[PET-OMAD-S (machine-learned potential)] ZnAl2Se4 (I-4): isotropic shear modulus μ (Hill approximation) = 26.74 GPa, isotropic Young's modulus in the Voigt–Reuss–Hill (VRH) scheme = 65.96 GPa, C11 = 61.15 GPa, C12 = 27.70 GPa, C13 = 31.50 GPa, C33 = 69.01 GPa
[PET-OMAD-S (machine-learned potential)] tetragonal OPd (No. 131): isotropic shear modulus μ (Hill approximation) = 33.96 GPa, isotropic Young's modulus in the Voigt–Reuss–Hill (VRH) scheme = 95.41 GPa, C11 = 212.5 GPa, C12 = 98.90 GPa, C13 = 163.2 GPa, C33 = 325.3 GPa
[PET-OMAD-S (machine-learned potential)] half-Heusler NiSbY: isotropic shear modulus μ (Hill approximation) = 58.02 GPa, isotropic Young's modulus in the Voigt–Reuss–Hill (VRH) scheme = 145.0 GPa, C11 = 196.9 GPa, C12 = 46.30 GPa, C44 = 48.69 GPa, Poisson's ratio νH in the Hill approximation = 0.250
[PBEsol] NaS2Y (No. 166): isotropic shear modulus μ (Hill approximation) = 31.83 GPa, isotropic Young's modulus in the Voigt–Reuss–Hill (VRH) scheme = 78.41 GPa, C11 = 111.3 GPa, C12 = 29.14 GPa, C13 = 25.23 GPa
[PET-OMAD-S (machine-learned potential)] MoNTi (No. 119): isotropic shear modulus μ (Hill approximation) = 105.7 GPa, isotropic Young's modulus in the Voigt–Reuss–Hill (VRH) scheme = 273.4 GPa, C11 = 428.7 GPa, C12 = 128.6 GPa, C13 = 165.5 GPa, C33 = 256.5 GPa
[PBEsol] BaGaSiH (Cm): isotropic shear modulus μ (Hill approximation) = 42.27 GPa, isotropic Young's modulus in the Voigt–Reuss–Hill (VRH) scheme = 100.2 GPa, Poisson's ratio νH in the Hill approximation = 0.185, isotropic aggregate VP = 4.709 km/s, shear sound speed (polycrystalline) = 2.928 km/s, Debye characteristic temperature from elastic data = 354.7 K
[PBEsol] zincblende SeZn, biaxial ε∥ = +1%, (110) plane: isotropic shear modulus μ (Hill approximation) = 28.66 GPa, isotropic Young's modulus in the Voigt–Reuss–Hill (VRH) scheme = 74.53 GPa, ΔE vs. the undeformed cell = 1.228 meV atom⁻¹, mean in-plane stress σ∥ (positive = tensile) = 1.149 GPa, Poisson's ratio νH in the Hill approximation = 0.300 [experiment: unstrained SeZn (F-43m): shear modulus = 28.5 GPa (polycrystal), Young's modulus = 68.9 GPa; unstrained SeZn (zinc blende, F-43m): Poisson's ratio = 0.28]
[PET-OMAD-S (machine-learned potential)] B1 CTa: isotropic shear modulus μ (Hill approximation) = 156.3 GPa, isotropic Young's modulus in the Voigt–Reuss–Hill (VRH) scheme = 400.9 GPa, C11 = 663.2 GPa, C12 = 129.3 GPa, C44 = 107.5 GPa, Poisson's ratio νH in the Hill approximation = 0.282 [experiment: shear modulus = 216 GPa (room-temperature experiment of Brown et al. 1966), Young's modulus = 560 GPa, C11 = 550 GPa (B1, single crystal, neutron data), C12 = 150 GPa (B1, single crystal, neutron data), C44 = 153 GPa (B1, single crystal, ultrasonics), Poisson's ratio = 0.24 (298 K)]
[PET-OMAD-S (machine-learned potential)] cubic BAs (F-43m): isotropic shear modulus μ (Hill approximation) = 107.5 GPa, isotropic Young's modulus in the Voigt–Reuss–Hill (VRH) scheme = 254.4 GPa, Poisson's ratio νH in the Hill approximation = 0.183, isotropic aggregate VP = 7.286 km/s, shear sound speed (polycrystalline) = 4.539 km/s, Debye characteristic temperature from elastic data = 623.3 K [experiment: shear modulus = 128 GPa (zincblende, single crystal, averaged), Young's modulus = 388 GPa (cubic, single crystal), Poisson's ratio = 0.22 (cubic), Debye temperature = 800 K (zincblende)]
[PBE] rocksalt BrRb (No. 225): isotropic shear modulus μ (Hill approximation) = 6.32 GPa, isotropic Young's modulus in the Voigt–Reuss–Hill (VRH) scheme = 16.10 GPa, C11 = 27.02 GPa, C12 = 4.28 GPa, C44 = 4.17 GPa, max. Γ phonon freq. (computed cell) = 81.42 cm⁻¹ [experiment: shear modulus = 6.46 GPa, Young's modulus = 16.71 GPa (NaCl structure, polycrystal, 298 K, Voigt-Reuss-Hill average of single-crystal constants, from single-crystal elastic constants), C11 = 31 GPa (rock-salt), C12 = 5 GPa (295 K), C44 = 3.9 GPa (single crystal, 298 K, adiabatic)]
[PBEsol] ordered In0.5Sc0.5N (No. 160): isotropic shear modulus μ (Hill approximation) = 45.95 GPa, isotropic Young's modulus in the Voigt–Reuss–Hill (VRH) scheme = 124.4 GPa, C11 = 229.7 GPa, C12 = 113.3 GPa, C13 = 90.27 GPa
[PBEsol] InGaN2 (I-42d): isotropic shear modulus μ (Hill approximation) = 75.46 GPa, isotropic Young's modulus in the Voigt–Reuss–Hill (VRH) scheme = 195.4 GPa, C11 = 220.4 GPa, C12 = 130.0 GPa, C13 = 131.1 GPa
[PBEsol] ordered CdSe0.25S0.75 (No. 215): isotropic shear modulus μ (Hill approximation) = 17.11 GPa, isotropic Young's modulus in the Voigt–Reuss–Hill (VRH) scheme = 46.82 GPa, max. Γ phonon freq. (computed cell) = 277.3 cm⁻¹, formation energy referenced to the F-43m phases of CdS and CdSe = 4.523 meV atom⁻¹, Poisson's ratio νH in the Hill approximation = 0.368, isotropic aggregate VP = 4.030 km/s
[LDA] rock-salt SnSe (Fm-3m): isotropic shear modulus μ (Hill approximation) = 32.19 GPa, isotropic Young's modulus in the Voigt–Reuss–Hill (VRH) scheme = 81.92 GPa, C11 = 156.4 GPa, C12 = 11.84 GPa, C44 = 17.42 GPa, Poisson's ratio νH in the Hill approximation = 0.273 [experiment: SnSe (α, Pnma): shear modulus = 16 GPa, Young's modulus = 39 GPa, Poisson's ratio = 0.22]
[PET-OMAD-S (machine-learned potential)] Al2CuRu (No. 123): isotropic shear modulus μ (Hill approximation) = 85.78 GPa, isotropic Young's modulus in the Voigt–Reuss–Hill (VRH) scheme = 218.2 GPa, C11 = 240.5 GPa, C12 = 125.3 GPa, C13 = 111.2 GPa, C33 = 259.3 GPa
[PET-MAD-S 1.6 (machine-learned potential)] TaNbC2 (P4/mmm): isotropic shear modulus μ (Hill approximation) = 134.1 GPa, isotropic Young's modulus in the Voigt–Reuss–Hill (VRH) scheme = 337.9 GPa, C11 = 401.8 GPa, C12 = 231.8 GPa, C13 = 67.74 GPa, C33 = 574.8 GPa
[PET-OMAD-S (machine-learned potential)] Na3YLu2S6 (C2/m): isotropic shear modulus μ (Hill approximation) = 24.74 GPa, isotropic Young's modulus in the Voigt–Reuss–Hill (VRH) scheme = 62.32 GPa, max. Γ phonon freq. (computed cell) = 262.4 cm⁻¹, formation energy referenced to the R-3m phases of NaYS2 and NaLuS2 = 5.628 meV atom⁻¹, Poisson's ratio νH in the Hill approximation = 0.260, isotropic aggregate VP = 4.113 km/s
[PBEsol] M'-O4TaY (No. 13): isotropic shear modulus μ (Hill approximation) = 74.38 GPa, isotropic Young's modulus in the Voigt–Reuss–Hill (VRH) scheme = 192.6 GPa, Poisson's ratio νH in the Hill approximation = 0.295, isotropic aggregate VP = 5.788 km/s, shear sound speed (polycrystalline) = 3.122 km/s, Debye characteristic temperature from elastic data = 451.8 K [experiment: O4TaY (P2/c): Young's modulus = 182 GPa (film, nanoindentation)]
[PET-MAD-S 1.6 (machine-learned potential)] TiMo3 (Cmmm): isotropic shear modulus μ (Hill approximation) = 76.78 GPa, isotropic Young's modulus in the Voigt–Reuss–Hill (VRH) scheme = 199.9 GPa, Poisson's ratio νH in the Hill approximation = 0.302, isotropic aggregate VP = 5.545 km/s, shear sound speed (polycrystalline) = 2.955 km/s, Debye characteristic temperature from elastic data = 391.3 K
[PBEsol] β-cristobalite SiO2 (I-42d), -3% biaxial strain in the (110) plane: isotropic shear modulus μ (Hill approximation) = 25.86 GPa, isotropic Young's modulus in the Voigt–Reuss–Hill (VRH) scheme = 58.78 GPa, ΔE vs. the undeformed cell = 7.472 meV atom⁻¹, mean in-plane stress σ∥ (positive = tensile) = -2.511 GPa, Poisson's ratio νH in the Hill approximation = 0.137 [experiment: unstrained SiO2 (P3121): shear modulus = 44.3 GPa (295 K, Voigt-Reuss-Hill average of measured elastic constants); unstrained SiO2 (amorphous): Poisson's ratio = 0.17; unstrained SiO2 (amorphous, fused silica): Young's modulus = 72 GPa (fibre)]
[PET-OMAD-S (machine-learned potential)] ordered ZnS0.5Se0.5 (No. 156): isotropic shear modulus μ (Hill approximation) = 31.36 GPa, isotropic Young's modulus in the Voigt–Reuss–Hill (VRH) scheme = 81.84 GPa, C11 = 115.4 GPa, C12 = 53.22 GPa, C13 = 39.60 GPa, C33 = 132.7 GPa
[PBEsol] ordered Sc0.5Ga0.5N (No. 156), biaxial ε∥ = -3%, (0001) plane: isotropic shear modulus μ (Hill approximation) = 54.39 GPa, isotropic Young's modulus in the Voigt–Reuss–Hill (VRH) scheme = 148.3 GPa, C11 = 287.5 GPa, C12 = 138.9 GPa, C13 = 127.5 GPa
[MACE-MPA-0+D3(BJ) (machine-learned potential)] CS3Zn (No. 167): isotropic shear modulus μ (Hill approximation) = 22.92 GPa, isotropic Young's modulus in the Voigt–Reuss–Hill (VRH) scheme = 61.89 GPa, C11 = 117.8 GPa, C12 = 67.52 GPa, C13 = 48.08 GPa, C33 = 79.36 GPa
[SevenNet-0 (machine-learned potential)] NiCuAl3 (P3m1): isotropic shear modulus μ (Hill approximation) = 34.40 GPa, isotropic Young's modulus in the Voigt–Reuss–Hill (VRH) scheme = 94.63 GPa, C11 = 171.5 GPa, C12 = 108.3 GPa, C13 = 92.00 GPa, C33 = 215.4 GPa